Computed values

AlSb [F-43m] / PET-OMat-S (machine-learned potential) / Vickers hardness (empirical estimate): 4.260 GPa / longitudinal speed of sound in a polycrystal: 4.611 km/s / transverse speed of sound in a polycrystal: 2.628 km/s / elastic Debye temperature: 279.1 K [experimental value: Knoop hardness 4 GPa, longitudinal speed of sound 4.85 km/s (298 K), transverse speed of sound 2.84 km/s, Debye temperature 292 K (zincblende, 300 K)]
Pd2CoNiSn2Si2 [Pm] / DFT-PBEsol / density of states within about 0.2 eV of the Fermi level: 0.285 states/eV per atom
ordered Mg0.5Zn0.5O [P3m1] / DFT-PBE / static dielectric constant: 7.9
Hf3Co3GeSi2 [P-62m], on the lattice of Ti3Co3GeSi2 / DFT-PBE / mean distance to the nearest neighbour: 2.432 Å / mean distance from the Hf site to its 7 nearest neighbours: 2.638 Å
cinnabar-type mercury(II) telluride, +2.25% biaxial strain in the (0001) plane / PBE+D3 (remark: without LO-TO splitting) / highest zone-center phonon frequency: 174 cm⁻¹ [experimental value: HgTe (zinc blende, F-43m): highest zone-centre phonon 116 cm⁻¹ (film, 1.5 K, resonant Raman scattering)]
Ba2CdOsO6 [Fm-3m], at 3 GPa / HSEsol / largest spin moment on one atom: 0.925 μB
ordered GeS1.25Te0.25Se0.5 [Cm] / DFT-PBEsol / volume: 20.8 Å³ per atom
CuGaSSe [Cc], +1.2% biaxial strain in the (100) plane / PET-MAD-S 1.6 (machine-learned potential) / energy relative to the unstrained cell: 2.436 meV/atom / mean in-plane stress, positive in tension: 1.618 GPa
W3PtS2Se6 [P3m1], +6.75% shear strain between [1-100] and [0001] / DFT-r2SCAN / density of states within about 0.4 eV of the Fermi level: 0.215 states/eV per atom
Ru2B3 [P63/mmc], +1% biaxial strain in the (0001) plane / DFT (LDA) / calculated band gap: 0.00 eV
Fe3GeS4O [P-6m2] / PET-OMat-S (machine-learned potential) / bulk modulus: 74 GPa
Na6CTe [P-6m2] / MACE-MPA-0 (machine-learned potential) / volume: 25.5 Å³ per atom
TaReS2Te2 [P-6m2] / PBE+D3(BJ) / lattice constant a: 3.372 Å / lattice constant c: 12.83 Å / density: 9.022 g/cm³ / mean distance to the nearest neighbour: 2.598 Å
GaCrO3 [R3c] / DFT-PBE / net magnetic moment: 0.60 μB per atom
zinc-blende copper monoxide / DFT-PBE / density of states within about 0.2 eV of the Fermi level: 1.206 states/eV per atom / mean Fermi velocity: 2.730 10⁵ m/s
ordered Al0.5In0.5N [P4/mmm] / PET-OMAD-S (machine-learned potential) / volume: 10.7 Å³ per atom
Sc2GaAl2N5 [C2/m] / DFT-PBE / mean distance from the Ga site to its 6 nearest neighbours: 2.171 Å
Cd7Si [P4/mmm] / DFT-PBEsol (remark: doubtful) / density of states within about 0.2 eV of the Fermi level: 0.389 states/eV per atom
YAl5N6 [C2/m] / TPSS / calculated band gap: 1.86 eV
elemental iron [Fm-3m] / DFT-PBE (remark: doubtful) / volume: 10.3 Å³ per atom [experimental value: Fe (Im-3m): volume 11.78 Å³/atom (298 K, diffraction)]
BaCd2CTe [P3m1] / DFT-PBE / volume: 26.5 Å³ per atom
HgZn5Se6 [Pm], -1% biaxial strain in the (001) plane / DFT (LDA) / hole mass (harmonic mean over directions): 0.168 m_e / energy relative to the unstrained cell: 1.848 meV/atom / mean in-plane stress, positive in tension: -1.307 GPa
CoSnH3 [Cmcm] / DFT (LDA) / formation energy: -0.01 eV per atom
C5Si [P3m1], -1.5% biaxial strain in the (0001) plane / non-SCC DFTB+LJ (tight binding) / hole mass (harmonic mean over directions): 0.559 m_e / energy relative to the unstrained cell: 6.370 meV/atom / mean in-plane stress, positive in tension: -9.049 GPa